Simulation summary

Within HSE06, tetragonal Sr2HfGeO6 [I4/m, #87] is found to have a calculated min. direct gap of 6.44 eV, a calculated energy gap including spin-orbit interaction of 6.39 eV, a theoretical density of 7.07 g/cm^3 and a decomposition energy ΔE_d (compound minus competing phases) of 31 meV per atom.
Within HSE06, CaLaGaO4 [Pnma] is found to have a calculated min. direct gap of 5.19 eV.
Within HSE06, monoclinic Pb3Zr2TiO12 [Pc, #7] is found to have a calculated min. direct gap of 1.63 eV.
Within HSE06, cubic GeWO4 [P213, #198] is found to have a calculated min. direct gap of 5.11 eV, a theoretical density of 4.62 g/cm^3 and a decomposition energy ΔE_d (compound minus competing phases) of 78 meV per atom.
Within r²SCAN, orthorhombic InAl4N5 [Cmc21, #36] is found to have a calculated min. direct gap of 3.39 eV. Measurements on Al0.8In0.2N (alloy, P63mc) find a band gap of 4.44 eV (film, in the basal plane, 300 K, spectroscopic ellipsometry).
Within r2SCAN+rVV10, triclinic HgVO3 [P1, #1] is found to have a calculated min. direct gap of 2.40 eV.
monoclinic Sn3GeS8 [P2/m, #10] was studied in HSE06, where its calculated min. direct gap equals 2.16 eV.
Within HSE06, rhombohedral In3AlO6 [R-3, #148] is found to have a calculated min. direct gap of 3.53 eV, a calculated energy gap including spin-orbit interaction of 3.38 eV, a theoretical density of 6.60 g/cm^3 and a decomposition energy ΔE_d (compound minus competing phases) of 26 meV per atom.
tetragonal MgBe3Te4 [P-4m2, #115] was studied in r2SCAN+rVV10, where its calculated min. direct gap equals 2.32 eV.
Within HSE06, tetragonal AgMg2InTe4 [I-42m, #121] is found to have a calculated min. direct gap of 2.06 eV and a calculated energy gap including spin-orbit interaction of 1.79 eV.
monoclinic BiAsTe3 [C2/m, #12] was studied in r2SCAN+rVV10, where its calculated min. direct gap equals 0.70 eV.
monoclinic AgGeTeO6 [C2, #5] was studied in HSE06, where its calculated min. direct gap equals 2.04 eV.
Within HSEsol, scheelite strontium tungsten oxide [I41/a, #88] is found to have a calculated min. direct gap of 6.15 eV, a theoretical density of 6.52 g/cm^3 and a decomposition energy ΔE_d (compound minus competing phases) of -100 meV per atom. Measurements on SrWO4 (I41/a) find a density of 6.354 g/cm³ (scheelite).
Within HSE06, tetragonal Ba4TcO6 [I4/mmm, #139] is found to have a calculated min. direct gap of 3.04 eV and a calculated energy gap including spin-orbit interaction of 2.73 eV.
Within r²SCAN, cubic Rb2Ti2O5 (rubidium dititanate) [P-43m, #215] is found to have a calculated min. direct gap of 4.02 eV.
Within HSE06, cubic Cs3TaO4 [P213, #198] is found to have a calculated min. direct gap of 5.47 eV.